hexagonal BaIr2In9 [P6/mmm], Sn(In) (10-fold site), 1 of 18 replaced by DFT (r2SCAN) => a-axis lattice constant 8.933 angstrom, length of lattice vector c 4.354 angstrom, ⟨dNN⟩ (dopant site, 10-fold coordination) 3.190 angstrom, relative variation of the volume per atom 0.546 %
tetragonal Ru4CuAl5 [P4/m], (101)-oriented surface, film thickness 11.0 Å by DFT-PBEsol => surface energy σ 2.84 J m⁻²
hexagonal IrCo [P-6m2], (11-20)-oriented surface, film thickness 7.9 Å by DFT (r2SCAN) => electronic density of states near the Fermi level (within about 0.2 eV) 0.917 states/eV per atom, spin polarization P close to the Fermi level -31.30 %, largest atomic spin magnetic moment 2.264 Bohr magnetons
orthorhombic CaAg2In5 [Immm], Zn(Ag), 1 of 6 replaced by DFT (LDA) => electronic density of states near the Fermi level (within about 0.4 eV) 0.322 states/eV per atom
orthorhombic Sr2Zn7Al [C222], Na(Sr), 1 of 6 replaced by DFT-PBEsol => a-axis lattice constant 5.976 angstrom, lattice constant b 6.039 angstrom, length of lattice vector c 10.76 angstrom, ⟨dNN⟩ (dopant site, 16-fold coordination) 3.329 angstrom, relative variation of the volume per atom -1.015 %
tetragonal Mg2LaPd2 [I4/mmm], (100)-oriented surface, film thickness 10.3 Å by DFT-PBEsol => surface energy σ 1.07 J m⁻²
triclinic VPt2S4Te2 [P-1], Vac(Pt)^{0}, periodic cell with 36 atoms by rVV10 => electronic density of states near the Fermi level (within about 0.4 eV) 0.473 states/eV per atom, spin polarization P close to the Fermi level 20.76 %, net spin magnetic moment per cell 1.063 Bohr magnetons, largest atomic spin magnetic moment 0.938 Bohr magnetons
Zn$_{2}$HfO$_{4}$ [Imma], B-for-Zn substitution (4-fold site), 1/8 substitution by DFT (LDA) (remark: doubtful: it includes the strain energy of another functional's geometry) => energy of substitution 1.46 eV
tetragonal TiPd3Zn2 [P4/mmm] by hybrid DFT (HSE06) => theoretical Eg 0.00 eV
trigonal K2CuCoH6 [P-3m1], (11-20)-oriented surface, film thickness 11.1 Å by HLE17 => conduction band minimum below the vacuum level 2.63 eV
orthorhombic Mg2YPd [Cmcm], (001)-oriented surface, film thickness 12.4 Å by DFT (r2SCAN) => mean nearest-neighbor separation 2.780 angstrom, height difference between the highest and lowest nuclei in the film 11.37 angstrom, closest atom–atom distance 2.666 angstrom
CaCoNi2Ga4 [R-3m], (11-20) surface, 8.0 Å film by DFT-PBEsol => work function Φ 4.26 eV
tetragonal CaZn4Si3 [P4/mmm], As(Si) (5-fold site), As doping level: 16.7% by DFT (r2SCAN) => electronic density of states near the Fermi level (within about 0.4 eV) 0.189 states/eV per atom
TaNbC2 [R3m] by PET-OMAD-S (machine-learned potential) => lowest q = 0 optical phonon frequency ν_opt (minus sign if imaginary) 161.9 1/cm
orthorhombic RuRh3Al4 [Pmmm] by DFT-PBEsol => electronic density of states near the Fermi level (within about 0.4 eV) 0.204 states/eV per atom
rhombohedral silver aluminum sulfide [R-3m] by hybrid DFT (HSE06) => theoretical Eg 2.64 eV [experimental value: AgAlS2 (I-42d): band gap = 3.19 eV (the energy of the direct band-edge exciton, at 300 K, by thermoreflectance spectroscopy, on a single crystal)]
rhombohedral ordered Mg0.5Cd0.5Te [R3m], (11-20)-oriented surface, film thickness 4.6 Å by hybrid DFT (HSE06) => theoretical Eg 3.17 eV
tetragonal NiGa5 [I4/mcm] by DFT (r2SCAN) (remark: doubtful) => electronic density of states near the Fermi level (within about 0.4 eV) 0.233 states/eV per atom
tetragonal In2GaP2As [I-4m2] by TASK => theoretical largest eigenvalue gap in the neighborhood of the Fermi level 1.469 eV, theoretical electronic gap between occupied and empty levels 1.469 eV
rhombohedral PbAt2 [R-3m], 2D sheet, 1-layer slab by r²SCAN+rVV10+SOC => ionization potential (IP) 5.39 eV
Ir2Ni8Zn [C2/m], (100) surface, 12.2 Å film by DFT (r2SCAN) => work function Φ 4.79 eV
tetragonal ordered Hf0.75Zr0.25Fe [P4/mmm], (110)-oriented surface, film thickness 8.8 Å by DFT (r2SCAN) => spin polarization P close to the Fermi level -41.72 %, largest atomic spin magnetic moment 2.356 Bohr magnetons
KTlInF7 [Amm2] by hybrid DFT (HSE06) => formation energy per atom -2.42 eV per atom
Sr8Bi4OF2 [I4/mmm], Se substituting for Bi (14-fold site), 1 in 8 by hybrid DFT (HSE06) (remark: doubtful: it includes the strain energy of another functional's geometry) => energy of substitution -0.43 eV
LiBa2CuP2 [P-6m2], (11-20) surface, 10.7 Å film by HLE16 => theoretical Eg 1.32 eV
tetragonal Ti2CrIr [P4/mmm], Ir(Cr)^{0}, 32-atom supercell, elemental reference states by r²SCAN+rVV10 (remark: doubtful: it includes the strain energy of another functional's geometry) => formation energy -3.30 eV
beta-tellurium monoiodide by B3PW91 => theoretical largest eigenvalue gap in the neighborhood of the Fermi level 1.735 eV, theoretical electronic gap between occupied and empty levels 1.735 eV [experimental value: band gap = 0.78 eV (β, single crystal, thermal gap from conductivity, electrical conductivity vs temperature)]
monoclinic TaPtSe3Te [Cm] by HSE06+D3(BJ) => formation energy per atom -0.52 eV per atom
tetragonal HfTa2Ge2 [P4/mbm] by AM05 (remark: doubtful: it includes the strain energy of another functional's geometry) => formation energy per atom -0.50 eV per atom
Nb2MoCu [P4/mmm], neutral Mo-on-Nb antisite, 32-atom cell, from the pure elements by PET-MAD-S 1.6 (machine-learned potential) => formation energy 0.52 eV
tetragonal Sr2Pd4Sn3As [P-4m2] by DFT (r2SCAN) => a-axis lattice constant 4.658 angstrom, length of lattice vector c 10.45 angstrom
hexagonal Mg3RuRh2Sn3 [P-62m], V(Mg)^{0}, 27-atom supercell, elemental reference states by hybrid DFT (HSE06) (remark: doubtful: it includes the strain energy of another functional's geometry) => formation energy 2.05 eV